DFT results

With r2SCAN+SOC, we obtain for Nb2CuC [P63/mmc] a volume per atom of 14.0 Å3/atom.
Calculations on orthorhombic ZrGeO₄ [Cmmm, No. 65] with N12 yield a volume per atom of 10.9 Å3/atom. As measured, ZrGeO4 (I41/a) has a volume of 10.41 Å³/atom (diffraction).
With vdW-DF-C09, we obtain for tetragonal BaSb₂O₆ [P4/mmm, No. 123] a volume per atom of 15.0 Å3/atom. Experimentally, BaSb2O6 (P-31m) has a volume of 15.59 Å³/atom (294 K, diffraction).
Calculations on orthorhombic NiSbO₂ [C222₁, No. 20] (+1% uniaxial strain along [100]) with GGA-PBEsol yield a volume per atom of 13.3 Å3/atom.
Calculations on trigonal Ga₂AlLi₃O₆ [P3̄1m, No. 162] with HISS yield a volume per atom of 8.6 Å3/atom.
With r²SCAN, we obtain for kotulskite (PdTe) [P6₃/mmc, No. 194] (+0.5% biaxial strain in the (0001) plane) a volume per atom of 21.8 Å3/atom. Experiment gives unstrained PdTe (P63/mmc) a volume of 21.17 Å³/atom (diffraction).
Calculations on tetragonal Pt₅AgTa₂ [P4/mmm, No. 123] with SevenNet-0 (machine-learned potential) yield a volume per atom of 16.1 Å3/atom.
Calculations on tetragonal PdCoSi [P4/nmm, No. 129] with r2SCAN+rVV10 yield a volume per atom of 12.4 Å3/atom.
With MS0, we obtain for cubic C [Fd3̄m, No. 227] (+1.2% biaxial strain in the (110) plane) a volume per atom of 5.7 Å3/atom. Experiment gives unstrained C (Fd-3m) a volume of 5.67 Å³/atom (293 K, diffraction).
Calculations on orthorhombic Ca₂BeO₃ [Imm2, No. 44] with mBEEF yield a volume per atom of 11.8 Å3/atom.
Calculations on tetragonal GaCd₂LiTe₄ [I4̄2m, No. 121] (at 6 GPa) with AM05 yield a volume per atom of 28.1 Å3/atom.
Calculations on trigonal VW₂Nb₂C₅ [P3m1, No. 156] with OFR2 yield a volume per atom of 10.6 Å3/atom.
With SevenNet-0 (machine-learned potential), we obtain for cubic NbGaO₄ [F4̄3m, No. 216] a volume per atom of 26.0 Å3/atom. In experiments on NbGaO4 (C2), the volume is 12.59 Å³/atom (diffraction).
Calculations on rhombohedral Bi₂Al₅AsSb₂ [R3m, No. 160] with GGA-PBEsol yield a volume per atom of 28.9 Å3/atom.
Calculations on monoclinic GaIn₃P₂Sb₂ [Cm, No. 8] with r2SCAN+SOC yield a volume per atom of 28.7 Å3/atom.
Calculations on trigonal ZrMg₂N₂ [P3̄m1, No. 164] (-1% uniaxial strain along [0001]) with rSCAN yield a volume per atom of 13.5 Å3/atom.
Calculations on hexagonal PbSn₂Ta₃Se₆ [P6̄2m, No. 189] with GGA-PBEsol yield a volume per atom of 23.2 Å3/atom.
Calculations on cubic Li₄Cl₃Br [Pm3̄m, No. 221] (+2.4% biaxial strain in the (001) plane) with WC yield a volume per atom of 17.9 Å3/atom.
Calculations on tetragonal CuFr₅O₂Po [P4/mmm, No. 123] (+1.5% uniaxial strain along [110]) with r2SCAN+rVV10 yield a volume per atom of 39.7 Å3/atom.
Calculations on orthorhombic Al₃GaInN₅ [Imm2, No. 44] with r²SCAN yield a volume per atom of 11.5 Å3/atom.
With r²SCAN, we obtain for Mg4SnZnO6 [C2/m] a volume per atom of 10.6 Å3/atom.
With r2SCAN-L, we obtain for orthorhombic Ti₂HfCN [Imm2, No. 44] a volume per atom of 12.7 Å3/atom.
With GGA-PBEsol, we obtain for orthorhombic ZnBaTe₂O₇ [Ama2, No. 40] (-3% biaxial strain in the (001) plane) a volume per atom of 13.5 Å3/atom. Experiment gives unstrained ZnBaTe2O7 (Ama2) a volume of 14.12 Å³/atom (296 K, diffraction).
Calculations on tetragonal Nb₄Ta₃Zr [P4/mmm, No. 123] with r²SCAN yield a volume per atom of 18.5 Å3/atom.